Calculated properties

Q: What does DFT (r2SCAN) give for monoclinic HfPd2NiSi4 in Pm?
A: The density is 7.782 g/cm³, the mean distance to the nearest neighbour is 2.450 Å, the lattice constant a is 5.778 Å, the lattice constant b is 3.161 Å, the lattice constant c is 6.571 Å and the β of the conventional cell is 91.40 °.

Task: estimate the GFN1-xTB (tight binding) result for SnSi3Ge4 in Pmm2 (+2% biaxial strain in the (001) plane, other dimensions held).
Answer: energy relative to the unstrained cell 9.407 meV/atom and mean in-plane stress, positive in tension 2.961 GPa

Task: estimate the DFT (PBEsol) result for InGa3Al2N6 in Cm (+1.5% biaxial strain in the (010) plane).
Answer: lattice constant a 17.03 Å, lattice constant b 3.177 Å, lattice constant c 5.284 Å, density 5.368 g/cm³, mean distance to the nearest neighbour 1.941 Å and shortest distance from Ga to its first shell of neighbours 1.930 Å

Q: What does PW91 give for tetragonal CaMnBi2 in P4/nmm (shear strain of +1.5% between the [110] and [001] directions) (remark: not the ground state)?
A: The magnetic moment is 1.04 μB/atom.

Task: estimate the DFT (r2SCAN) result for SnSi2CGe2 in I-4m2 (-1.6% biaxial strain in the (001) plane).
Answer: volume 18.7 Å³/atom

Q: What does DFT (PBE) give for hexagonal CaMg14Nb in P-6m2 (+1.6% (0001) biaxial strain)?
A: The density of states within about 0.4 eV of the Fermi level is 0.613 states/eV per atom.

Q: What does DFT (PBEsol) give for cubic CoTa2 in Fm-3m?
A: The magnetic moment is 0.26 μB/atom.

Q: What does SevenNet-0 (machine-learned potential) give for BaCuGaP2 in I-4m2 (+1% uniaxial strain along [100], other dimensions held)?
A: The energy relative to the unstrained cell is 0.621 meV/atom and the uniaxial stress, positive in tension is 0.932 GPa.

Task: estimate the r2SCAN+rVV10 result for Rb2PtH4 in I4/mmm.
Answer: calculated band gap 2.84 eV

Q: What does DFT (PBEsol) give for Ge2CO6 in C2?
A: The formation energy is -1.44 eV/atom.

Q: What does RPBE give for cubic perovskite calcium titanate?
A: The calculated band gap is 1.89 eV.
When CaTiO3 (perovskite, Pnma) is measured, the band gap is 3.49 eV (commercial sample).

Q: What does PBE+U give for Eu2AgSi3 in Fddd?
A: The magnetic moment is 2.37 μB/atom.

Task: estimate the DFT (r2SCAN) result for a 2D slab of CoNiO4.
Answer: electron affinity 7.98 eV

Q: What does vdW-DF2 give for rhombohedral Sn3SiO8 in R-3 (+2.4% (0001) biaxial strain)?
A: The electron effective mass is 0.14 m_e.

Q: What does Stillinger-Weber (force field) give for trigonal Cd2Zn2S3Se in P3m1 (+1.5% (0001) biaxial strain)?
A: The volume is 23.3 Å³/atom.

Q: What does revPBE give for trigonal NiAl2 in P-3m1?
A: The density of states within about 0.2 eV of the Fermi level is 0.405 states/eV per atom and the mean Fermi velocity is 6.117 10⁵ m/s.

Task: estimate the PBE+D3(BJ) result for orthorhombic CoCuSb6 in Pmn21.
Answer: volume 22.5 Å³/atom

Q: What does DFT (PBEsol) give for cubic Cr3Pb in Pm-3n (at the lattice parameters of Cr3Ga)?
A: The magnetic moment is 0.00 μB/atom.

Task: estimate the PET-MAD-S 1.6 (machine-learned potential) result for Cu6SnGa in Pmm2.
Answer: volume 13.1 Å³/atom

Task: estimate the DFT (PBE) result for Se in Pmc21 (at 4.5 GPa).
Answer: volume 21.5 Å³/atom
In the lab, Se (P21/c) at ambient pressure shows a volume of 30.13 Å³/atom (diffraction).

Task: estimate the DFT (PBE) result for orthorhombic NiCuAl2 in Imm2.
Answer: volume 13.1 Å³/atom

Q: What does PET-OMAD-S (machine-learned potential) give for 4H-SiC in P63mc?
A: The volume is 10.4 Å³/atom.
Experimentally, SiC (R3m) has a volume of 10.36 Å³/atom (diffraction).

Task: estimate the DFT (PBEsol) result for Nb in Im-3m.
Answer: bulk modulus 181 GPa
In experiments on it, the bulk modulus is 170.2 GPa (bcc).

Q: What does GFN1-xTB (tight binding) give for 3R-tungsten disulfide (remark: doubtful)?
A: The electron effective mass is 0.88 m_e.

Q: What does DFT (PBEsol) give for NiAl in R-3m (-0.8% biaxial strain in the (0001) plane)?
A: The calculated band gap is 0.00 eV.
When unstrained NiAl (CsCl structure, Pm-3m) is measured, the band gap is 0 eV (metallic, no gap).

Task: estimate the SevenNet-0 (machine-learned potential) result for trigonal SrCd2As2 in P-3m1.
Answer: formation energy -0.64 eV/atom

Q: What does hybrid DFT (HSE06) give for cubic HgV2S4 in Fd-3m?
A: The magnetic moment is 0.57 μB/atom.

Q: What does DFT (PBE) give for rhombohedral NbMoCN in R3m?
A: The density of states within about 0.2 eV of the Fermi level is 0.388 states/eV per atom and the mean Fermi velocity is 5.221 10⁵ m/s.

Q: What does PBE+U give for orthorhombic Ca2CuNi2O5 in Cmmm?
A: The volume is 12.3 Å³/atom.

Q: What does DFT (PBE) give for monoclinic B4N3P in Cm (shear strain of +3.6% between the [010] and [100] directions) (remark: doubtful)?
A: The electron effective mass is 0.56 m_e.

Q: What does HSE06@PBE give for tetragonal LaYAl2O6 in I-42m (+2.4% (001) biaxial strain)?
A: The calculated band gap is 5.61 eV.

Q: What does DFT (PBE) give for cubic LiZn in Fd-3m?
A: The density of states within about 0.2 eV of the Fermi level is 0.314 states/eV per atom, the mean Fermi velocity is 9.986 10⁵ m/s, the shear modulus (Hill average) is 26.40 GPa, the Young's modulus (Hill average) is 65.82 GPa, the elastic constant C11 is 58.14 GPa and the elastic constant C12 is 35.90 GPa.